Calculated properties

| Compound | Symmetry | Case | Theory | Result | measured |
|---|---|---|---|---|---|
| Si2C3 | C2/m | +2% uniaxial strain along [100], other dimensions held | GLLB-SC | average electron effective mass 0.60 m_e | - |
| Sr | Im-3m | +0.75% biaxial strain in the (111) plane | optB88-vdW | D(E) averaged from about 0.2 eV below to about 0.2 eV above EF 1.074 states/eV per atom; average vF 2.993 10⁵ m/s; ΔE vs. the undeformed cell 0.588 meV atom⁻¹; mean in-plane stress (negative in compression) 0.245 GPa | - |
| Mo6WNb2 | C2/m | - | DFT (PBEsol) | D(E) averaged from about 0.2 eV below to about 0.2 eV above EF 0.523 states/eV per atom | - |
| PdMnYGe2 | I-4m2 | - | r2SCAN meta-GGA | D(E) averaged from about 0.2 eV below to about 0.2 eV above EF 0.332 states/eV per atom; spin polarization around the Fermi energy -2.23 %; highest spin moment of any atom 3.636 μB | - |
| LaAgRb2Cl6 | Fm-3m | - | WC | atomic volume 31.5 Å3/atom | - |
| Al2FeLa3O9 | Cmmm | -0.8% uniaxial strain along [010] | AM05 | D(E) averaged from about 0.4 eV below to about 0.4 eV above EF 0.191 states/eV per atom; spin polarization around the Fermi energy -34.62 %; highest spin moment of any atom 3.400 μB | - |
| Al6CuCoPt4 | I4/mmm | -0.5% biaxial strain in the (001) plane | PET-OMAD-S (machine-learned potential) | atomic volume 13.6 Å3/atom | - |
| ilmenite-type MgGeO3 | - | -1% uniaxial strain along [0001] | rigid-ion Morse (force field) | atomic volume 9.9 Å3/atom | unstrained MgGeO3 (R-3): volume 9.67 Å³/atom (diffraction) |